Computed values

crystal & symmetry & case & method & average volume per atom [Å³/atom] & experiment \\
\hline
IrVSi2 & Pmc21 & - & r2SCAN & 13.4 & - \\
Si5C4Ge & P3m1 & - & PET-OMAD-S (machine-learned potential) & 12.4 & - \\
PdMoTe4 & P-3m1 & at 2 GPa & LDA & 23.7 & - \\
Sn2SSe & R-3m & - & PBEsol & 24.9 & - \\
W2Ta3 & Fmmm & -3% uniaxial strain along [100] & r2SCAN & 16.9 & - \\
Ga2NSb & P-4m2 & - & PBE+D3(BJ) & 19.2 & - \\
sphalerite (ZnS) & - & - & WC & 19.1 & volume 20.51 Å³/atom (diffraction) \\
PbGeCSi & P3m1 & at 3 GPa & LDA & 18.2 & - \\
TiZrSr2O6 & P4/mmm & - & MACE-MPA-0 (machine-learned potential) & 13.6 & - \\
Pb2Si4CGe5 & P3m1 & at 4.5 GPa & r2SCAN+rVV10 & 20.0 & - \\
ZrS2 & Fm-3m & - & MS2 & 20.3 & - \\
Nb4N & Pm-3m & - & PBEsol & 15.4 & - \\
B1 LaS & - & - & PBEsol & 24.4 & volume 25.08 Å³/atom (diffraction) \\
TiZrSiGe & Pm & - & SevenNet-l3i5 (machine-learned potential) & 17.1 & - \\
CaMgOS & R3m & at 2.5 GPa & PBEsol & 15.1 & - \\
ZnMn2Se4 & Fd-3m & -0.5% biaxial strain in the (001) plane & CHGNet 0.3.0 (machine-learned potential) & 21.8 & - \\